First-principles data

At the PBE level, ordered Al0.5Ga0.5As (space group P3m1, no. 156) (fixed AlGaP2 cell) (remark: without LO-TO splitting) shows a highest zone-center phonon of 411 cm⁻¹. At the PBEsol level, InAlO3 (space group R-3c, no. 167) shows a bulk modulus of 195 GPa. According to PBE+D3(BJ), SnSeTe (space group Pm, no. 6) has a calculated band gap of 0.00 eV. According to PBE, ordered Ga0.5Al0.5P (space group R3m, no. 160) (biaxial ε_∥ = +2%, (11-20) plane) has a strain normal to the (11-20) plane of -1.001 %. At the MACE-MPA-0 (machine-learned potential) level, Co3IrSi4 (space group R3, no. 146) shows a volume of 11.5 Å³ per atom. At the PBEsol level, TaNbWC3 (space group Imm2, no. 44) shows a lattice constant a of 3.114 Å, a lattice constant b of 4.409 Å, a lattice constant c of 9.371 Å, a density of 12.74 g/cm³ and a mean distance to the nearest neighbour of 2.195 Å. At the LDA (VWN) level, BePbSTe (space group R3m) shows a mean Fermi velocity of 11.26 10⁵ m/s. At the PBEsol level, La2BiNiO6 (space group P4/mmm, no. 123) shows a volume of 13.7 Å³ per atom. According to PBE+D3(BJ), TaNbW2S4Se4 (space group P-6m2, no. 187) (remark: without LO-TO splitting) has a highest zone-center phonon of 401 cm⁻¹. At the WC level, CuTiO2 (space group R-3m, no. 166) shows a bulk modulus of 170 GPa. According to PBE, ordered Cd0.5Zn0.5S (space group Pm, no. 6) (remark: doubtful: it includes the strain energy of another functional's geometry) has a formation energy of -0.71 eV per atom. At the MACE-MPA-0 (machine-learned potential) level, Cd2SeTe (space group R3m) shows a shear modulus (Hill average) of 12.93 GPa, a Young's modulus (Hill average) of 34.68 GPa, an energy relative to the P3m1 structure of 1.02 meV/atom, a Poisson's ratio (Hill average) of 0.341, a longitudinal speed of sound in a polycrystal of 3.162 km/s and a transverse speed of sound in a polycrystal of 1.553 km/s. According to PBEsol, InGaNAs (space group R3m, no. 160) has a density of states within about 0.2 eV of the Fermi level of 0.328 states/eV per atom. At the PBEsol level, ordered W0.875Mo0.125 (space group P-4m2, no. 115) (+1.5% strain applied along the [110] axis) shows a volume of 16.0 Å³ per atom. According to LDA, Cu2Se (space group Pn-3m, no. 224) has an elastic constant C11 of 69.66 GPa, an elastic constant C12 of 67.10 GPa and an elastic constant C44 of -2.20 GPa. At the PBEsol level, GdN (space group Fm-3m) shows a density of states within about 0.2 eV of the Fermi level of 0.059 states/eV per atom, a spin polarisation near the Fermi level of 72.42 % and a largest spin moment on one atom of 6.810 μB. In experiments on GdN (Fm-3m), the ordered moment is 7 μB (film, 79.4 nm, for Gd, SQUID saturation magnetisation). At the r²SCAN level, NbP (space group Fm-3m, no. 225) (remark: doubtful: it includes the strain energy of another functional's geometry) shows a formation energy of -0.65 eV per atom. According to PBE+U, Gd3Pd2SiAs2 (space group Cmcm, no. 63) has a formation energy of -0.99 eV per atom. According to PBEsol, BiScO3 (space group R3c, no. 161) (under biaxial strain of -1.5% in the (0001) plane, other dimensions fixed) has an electron effective mass of 0.74 electron masses. According to PBE, Mg3Ti2O7 (space group Cmc21, no. 36) (biaxial ε_∥ = -1.2%, (001) plane) has a hole mass (harmonic mean over directions) of 0.997 m_e. According to MACE-MPA-0 (machine-learned potential), Ta2RuFe (space group P4/mmm) has a formation energy of -0.26 eV per atom. At the PBEsol level, WC-type MoP (-2% strain applied along the [11-20] axis) shows a volume of 14.0 Å³ per atom. In the lab, unstrained MoP (P-6m2) shows a volume of 14.35 Å³/atom (diffraction). At the PBE level, perovskite KNiF3 (biaxial ε_∥ = +0.75%, (001) plane) (remark: not the ground state) shows a lowest optical phonon at the zone centre (negative if imaginary) of 122.5 cm⁻¹. At the r²SCAN level, TiAl3N4 (space group P-43m, no. 215) shows a density of states within about 0.2 eV of the Fermi level of 0.487 states/eV per atom and a largest spin moment on one atom of 0.556 μB.